Calculated properties

Calculations on Zn₃Hg₃Se₂Te₄ (P3m1) with PET-MAD-S 1.6 (machine-learned potential) yield a shear modulus (Hill average) of 17.60 GPa, a Young's modulus (Hill average) of 46.68 GPa, an elastic constant C11 of 67.72 GPa, an elastic constant C12 of 30.32 GPa, an elastic constant C13 of 30.77 GPa and an elastic constant C33 of 86.94 GPa.
With Stillinger-Weber (force field), we obtain for Cd7ZnSe8 (P3m1) a shear modulus (Hill average) of 30.63 GPa, a Young's modulus (Hill average) of 77.54 GPa, an elastic constant C11 of 101.0 GPa, an elastic constant C12 of 36.22 GPa, an elastic constant C13 of 30.83 GPa and an elastic constant C33 of 98.81 GPa.
With PET-OMat-S (machine-learned potential), we obtain for HgZnSTe (R3m) a shear modulus (Hill average) of 15.51 GPa, a Young's modulus (Hill average) of 41.42 GPa, an elastic constant C11 of 56.84 GPa, an elastic constant C12 of 26.84 GPa, an elastic constant C13 of 32.53 GPa and an elastic constant C33 of 92.39 GPa.
With MACE-MPA-0 (machine-learned potential), we obtain for titanium orthosilicate (Cmmm) (at the lattice parameters of HfSiO₄) a shear modulus (Hill average) of 109.5 GPa, a Young's modulus (Hill average) of 262.8 GPa, a Poisson's ratio (Hill average) of 0.201, a longitudinal speed of sound in a polycrystal of 8.768 km/s, a transverse speed of sound in a polycrystal of 5.366 km/s and an elastic Debye temperature of 813.6 K.
With EAM (force field), we obtain for Ti₂WMoAl₁₂ (I4/mmm) (remark: doubtful: it relaxed to a cell whose proportions differ from the given one's by over 8%) a shear modulus (Hill average) of 24.17 GPa, a Young's modulus (Hill average) of 64.55 GPa, an elastic constant C11 of 107.6 GPa, an elastic constant C12 of 41.75 GPa, an elastic constant C13 of 52.59 GPa and an elastic constant C33 of 80.80 GPa.
With PET-OMat-S (machine-learned potential), we obtain for TiVMnRu (P4mm) a shear modulus (Hill average) of 98.45 GPa, a Young's modulus (Hill average) of 255.4 GPa, an elastic constant C11 of 402.4 GPa, an elastic constant C12 of 108.5 GPa, an elastic constant C13 of 116.7 GPa and an elastic constant C33 of 400.2 GPa.
With MACE-MPA-0 (machine-learned potential), we obtain for ordered Ge₀.₈₇₅Si₀.₁₂₅ (P3m1) a shear modulus (Hill average) of 44.91 GPa, a Young's modulus (Hill average) of 112.6 GPa, an elastic constant C11 of 137.5 GPa, an elastic constant C12 of 50.21 GPa, an elastic constant C13 of 37.14 GPa and an elastic constant C33 of 161.7 GPa.
With PET-OMat-S (machine-learned potential), we obtain for Sb2ScAlO6 (C2/m) a shear modulus (Hill average) of 68.81 GPa, a Young's modulus (Hill average) of 172.6 GPa, a Poisson's ratio (Hill average) of 0.254, a longitudinal speed of sound in a polycrystal of 6.271 km/s, a transverse speed of sound in a polycrystal of 3.601 km/s and an elastic Debye temperature of 508.1 K.
Calculations on γ-titanium monoaluminide with EAM (force field) yield a shear modulus (Hill average) of 22.52 GPa, a Young's modulus (Hill average) of 61.02 GPa, an elastic constant C11 of 137.4 GPa, an elastic constant C12 of 42.43 GPa, an elastic constant C13 of 55.76 GPa and an elastic constant C33 of 72.69 GPa. Measurements on TiAl (L1_0 (gamma), P4/mmm) find a Young's modulus of 174.1 GPa (polycrystal, 298 K, single-phase, composition off-stoichiometric, electropolished, tensile test). Measurements on TiAl (γ, P4/mmm) find a shear modulus of 70.1 GPa.
With PET-MAD-S 1.6 (machine-learned potential), we obtain for α-MoSi2 (I4/mmm) a shear modulus (Hill average) of 182.7 GPa, a Young's modulus (Hill average) of 413.5 GPa and an energy relative to the P6222 structure of -32.03 meV/atom. As measured, it has a shear modulus of 164.8 GPa (tetragonal, sample density 5.991 g/cm3, about 96% dense) and a Young's modulus of 407 GPa (ceramic, 5% porosity).
Calculations on 3C-gallium monophosphide with r²SCAN yield a shear modulus (Hill average) of 57.42 GPa, a Young's modulus (Hill average) of 141.9 GPa, an elastic constant C11 of 141.0 GPa, an elastic constant C12 of 63.77 GPa and an elastic constant C44 of 74.93 GPa. Experiment gives it a shear modulus of 56.5 GPa, a Young's modulus of 140 GPa, a C11 of 140 GPa, a C12 of 62.5 GPa (cubic, single crystal) and a C44 of 70.47 GPa (zincblende, single crystal, 300 K, n-type, 1-8e16 cm-3).
Calculations on Mg₂PCl (P3m1) with GGA-PBE yield a shear modulus (Hill average) of 14.69 GPa, a Young's modulus (Hill average) of 40.05 GPa, an elastic constant C11 of 88.63 GPa, an elastic constant C12 of 35.87 GPa and an elastic constant C13 of 22.95 GPa.
Calculations on cubic perovskite KMgF3 (Pm-3m) with SevenNet-0 (machine-learned potential) yield a shear modulus (Hill average) of 43.22 GPa, a Young's modulus (Hill average) of 107.2 GPa, an elastic constant C11 of 124.8 GPa, an elastic constant C12 of 40.92 GPa, an elastic constant C44 of 44.07 GPa and a Poisson's ratio (Hill average) of 0.241. In experiments on it, the shear modulus is 48.86 GPa (perovskite, single crystal, 298 K, Hill average of single-crystal constants, ultrasonic pulse), the C11 is 138.5 GPa (298 K, ultrasonic pulse superposition), the C12 is 43.6 GPa, the C44 is 49.83 GPa and the Poisson's ratio is 0.234 (perovskite, single crystal, 298 K, Hill average of single-crystal constants, ultrasonic pulse).
With SevenNet-l3i5 (machine-learned potential), we obtain for PtMgO₂ (R-3m) a shear modulus (Hill average) of 47.59 GPa, a Young's modulus (Hill average) of 127.9 GPa, an elastic constant C11 of 143.7 GPa, an elastic constant C12 of 73.71 GPa, an elastic constant C13 of 112.6 GPa and an elastic constant C33 of 592.5 GPa.
With PET-OMat-S (machine-learned potential), we obtain for skutterudite iridium triphosphide (Im-3) a shear modulus (Hill average) of 108.8 GPa, a Young's modulus (Hill average) of 269.2 GPa, an elastic constant C11 of 329.7 GPa, an elastic constant C12 of 91.12 GPa, an elastic constant C44 of 102.3 GPa and a Poisson's ratio (Hill average) of 0.237.
Calculations on lanthanum lutetium oxide (P3m1) (at the lattice parameters of LaScO₃) with SevenNet-l3i5+D3(BJ) (machine-learned potential) yield a shear modulus (Hill average) of 28.42 GPa, a Young's modulus (Hill average) of 80.24 GPa, an elastic constant C11 of 230.5 GPa, an elastic constant C12 of 180.6 GPa, an elastic constant C13 of 104.1 GPa and an elastic constant C33 of 174.3 GPa.